DFT results

| compound | symmetry | case | functional | remark | computed band gap [eV] | expt. |
|---|---|---|---|---|---|---|
| Ge1 S3 Sn1 | R-3 | - | M05-2X | - | 2.63 | Ge1 S3 Sn1 (P21/c): band gap = 2.23 eV |
| Cr1 Se4 Te2 W2 | P3m1 | - | DFT-LDA | not the ground state; doubtful | 0.67 | - |
| Hf2 Pt2 Sb1 Tl1 | I-42d | - | DFT (PBEsol) | - | 0.80 | - |
| C4 Sc4 Ti1 | I4/m | - | HISS | - | 0.00 | - |
| Na1 O3 | P2_1 | at 5 GPa | HSE06 hybrid DFT | - | 0.00 | - |
| Ba3 O7 Sr4 | Immm | -3.6% uniaxial strain along [001] | optB86b-vdW | - | 2.43 | - |
| As2 W1 | C2/m | +2.4% biaxial strain in the (010) plane | HSE06 hybrid DFT | - | 0.00 | - |
| chalcopyrite MgSiP2 | I-42d | -1% uniaxial strain along [110] | HSE06 hybrid DFT | - | 2.04 | unstrained MgSiP2 (chalcopyrite, I-42d): band gap = 2.03 eV (298 K, pseudodirect, E perpendicular to c, photoconductivity) |
| Ca1 Cl1 In1 O2 | C2/m | - | MN15-L | - | 3.33 | - |
| C3 Mo1 N1 Ti3 | Amm2 | - | HSE06 hybrid DFT | - | 0.00 | - |
| Rb2NaGaI4 | P2/m | at 1 GPa | HSE06 hybrid DFT | - | 3.72 | - |
| As2 Mg1 Si1 | Pna2_1 | - | HSE06 hybrid DFT | - | 2.08 | As2 Mg1 Si1 (I-42d): band gap = 1.83 eV |